Calculated properties

HISS predicts that B$_{5}$PAs$_{2}$Sb$_{2}$ (Imm2) has a calculated energy gap of 1.34 eV.

hybrid DFT (HSE06) gives a neutral W vacancy (4-fold site) in W3RhB3 (Cmcm) (42-atom cell, from the pure elements) (remark: doubtful: it includes the strain energy of another functional's geometry) an energy of formation of 2.47 eV.

r2SCAN+rVV10 predicts that TaCo (Cmcm) has an average volume per atom of 13.8 A^3/atom.

DFT (r2SCAN) predicts that the neutral tantalum vacancy in SrTaIr (P4/nmm) (24-atom cell) has a mean density of states in a window of roughly ±0.4 eV centred on E$_{F}$ of 0.767 states/eV per atom.

hybrid DFT (HSE06) predicts that tin-site germanium in ZnAl$_{2}$SnO$_{6}$ (R3) (1 in 4) has a calculated largest gap near E$_{F}$ of 4.857 eV and a calculated energy gap between occupied and unoccupied states of 4.857 eV.

hybrid DFT (HSE06) gives La$_{2}$NiGa$_{6}$(110) surface (Fm$\bar{3}$m) (12.5 Å film) a WF of 3.92 eV.

Measurements on Co (P63/mmc) find an ordered moment of 1.71 μB (powder, for Co). DFT (PBEsol) gives Co (P6/mmm) a mean density of states in a window of roughly ±0.2 eV centred on E$_{F}$ of 0.720 states/eV per atom, a mean carrier speed at the Fermi energy of 3.543 10⁵ m/s, a near-E$_{F}$ spin polarization of -51.94 % and a largest single-site spin moment (m$_{max}$) of 1.703 μB.

DFT (LDA) predicts that bismuth-site tin (site 4 of 4) in Bi$_{8}$Te$_{3}$ (C2/m) (1 in 24) (remark: doubtful: it includes the strain energy of another functional's geometry) has a substitution energy of 0.46 eV.